DFT results

| Compound | Symmetry | Case | Method | Remark | Result | lab value |
|---|---|---|---|---|---|---|
| TiPt2Al | Fm-3m, no. 225 | - | DFT (PBEsol) | - | density 12.87 g/cc; mean NN distance 2.691 Å; lattice parameter along the a axis 6.214 Å; average nearest-neighbor distance at the 8-coordinate Pt site 2.691 Å | - |
| In2AlNAs2 | I-4m2, no. 119 | - | HISS | - | calculated direct band gap 0.500 eV; harmonic mean of the directional hole effective masses 0.167 mₑ | - |
| PbZnS2 | Pmn21, no. 31 | - | DD-RSH-CAM | - | calculated energy band gap 2.88 eV | - |
| TaTiVCu | Ama2 | - | r²SCAN+D3(BJ) | - | volume 14.6 A^3/atom | - |
| CaSrSi | F-43m, no. 216 | - | r2SCAN meta-GGA | - | calculated energy band gap 0.66 eV | - |
| Cs2KBr3 | P-3m1, no. 164 | - | MS0 | - | ΔE_f -1.98 eV/atom | - |
| Rb2LuGaCl6 | R-3 | - | HSE06 hybrid DFT | - | volume 32.4 A^3/atom | - |
| CdPbP2 | I-42d, no. 122 | - | r2SCAN meta-GGA | - | volume 27.1 A^3/atom | - |
| TaCr2N | Cmmm | - | r2SCAN meta-GGA | - | ΔE_f -0.32 eV/atom | - |
| TaNb2N | C2/m, no. 12 | - | RPA@r²SCAN | - | ΔE_f -0.65 eV/atom | - |
| Sr2Au | Pnnm, no. 58 | +2.4% biaxial (010) strain at constant perpendicular cell length | OFR2 | - | electronic density of states near the Fermi level (within about 0.2 eV) 0.621 states/eV per atom; ΔE vs. the undeformed cell 5.314 meV atom⁻¹; average of the two in-plane principal stresses (tension taken as positive) 1.058 GPa | - |
| YRhC2 | Amm2 | -2% uniaxial strain along [010] | HSE06 hybrid DFT | - | electronic density of states near the Fermi level (within about 0.2 eV) 0.119 states/eV per atom; ΔE vs. the undeformed cell 3.617 meV atom⁻¹; uniaxial stress (tension positive) -4.448 GPa | - |
| ordered In0.25Ga0.75N | R3m, no. 160 | [1-100]–[11-20] shear strain: +2.25% | PBEsol0 | - | calculated direct band gap 2.438 eV; ΔE vs. the undeformed cell 2.094 meV atom⁻¹; shear stress τ 2.471 GPa | In0.25Ga0.75N (alloy, P63mc): band gap = 2.55 eV (film, 105 nm, 295 K, optical transmission) |
| SrCaNCl | R-3m | - | DFT-LDA | - | G_VRH 41.06 GPa; E_VRH 102.3 GPa; C11 129.3 GPa; C12 40.04 GPa; C13 37.31 GPa | - |
| Ca2N2Se | C2/c, no. 15 | - | r2SCAN meta-GGA | - | density 3.318 g/cc; mean NN distance 2.018 Å | - |
| AgGa3As2Te2 | P-4m2, no. 115 | - | r2SCAN meta-GGA | - | frequency of the lowest Γ-point optical mode (negative values denote imaginary frequencies) 25.74 1/cm | - |
| Zr4Fe2Pd2Bi3Sb | C2, no. 5 | - | r2SCAN meta-GGA | - | CBM effective mass 0.89 mₑ | - |
| NbPt4 | I4/m, no. 87 | - | SevenNet-l3i5 (machine-learned potential) | - | frequency of the lowest Γ-point optical mode (negative values denote imaginary frequencies) 80.89 1/cm | - |
| ordered Cd0.6Hg0.4Se0.4Te0.6 | R3m, no. 160 | - | DFT (PBEsol) | - | frequency of the lowest Γ-point optical mode (negative values denote imaginary frequencies) 17.18 1/cm; directionally averaged lattice thermal conductivity κ_L at 300 K 1.419 W/m·K; lattice thermal conductivity perpendicular to the c axis at 300 K 1.633 W/m·K; directionally averaged lattice thermal conductivity at 300 K without isotope scattering 1.426 W/m·K | - |
| ScGaBi2S6 | Pm, no. 6 | - | DFT (PBEsol) | - | volume 24.0 A^3/atom | - |
| baddeleyite-type titanium(IV) oxide | - | +3% biaxial (001) strain at constant perpendicular cell length | PET-MAD-S 1.6 (machine-learned potential) | - | ΔE vs. the undeformed cell 15.49 meV atom⁻¹; average of the two in-plane principal stresses (tension taken as positive) 7.338 GPa | - |
| Zr5Cr | Cmmm, no. 65 | - | DFT (PBEsol) | doubtful: it relaxed to a cell whose proportions differ from the given one's by over 8% | volume 20.4 A^3/atom | - |
| ordered MgS0.25Se0.5Te0.25 | R3m, no. 160 | - | PET-OMat-S (machine-learned potential) | - | ΔE_f -1.17 eV/atom | - |
| FeCo4Mn | P3m1, no. 156 | - | DFT (PBEsol) | - | K_0 207 GPa | - |
| Pt3Pd2Cu | P-3m1, no. 164 | - | PET-OMAD-S (machine-learned potential) | - | volume 14.3 A^3/atom | - |
| CuInAl4O8 | F-43m, no. 216 | - | MACE-MPA-0 (machine-learned potential) | - | longitudinal wave velocity of the polycrystalline aggregate 7.607 km/s; polycrystalline transverse sound velocity 3.850 km/s; Debye characteristic temperature from elastic data 591.6 K | - |
| Mg3Al2O6 | R3m, no. 160 | - | MACE-MPA-0+D3(BJ) (machine-learned potential) | - | K_0 159 GPa | - |
| Ca3STe2 | P-3m1, no. 164 | - | M08-HX | - | calculated energy band gap 4.35 eV | - |
| ScHf3O2S2 | P3m1 | - | SevenNet-0 (machine-learned potential) | doubtful: it relaxed to a cell whose proportions differ from the given one's by over 8% | K_0 169 GPa | - |
| ordered BaSi0.5Ge0.5O3 | Fm-3m, no. 225 | - | RPA@r²SCAN | - | ΔE_f -2.59 eV/atom | - |
| ordered Cd0.5Zn0.5Rh | Fm-3m, no. 225 | - | HSE06 hybrid DFT | - | volume 14.9 A^3/atom | - |
| Zn3CdO2S2 | C2 | +3% biaxial strain in the (001) plane, other dimensions held | r2SCAN meta-GGA | doubtful | static dielectric constant κ 11.3 | - |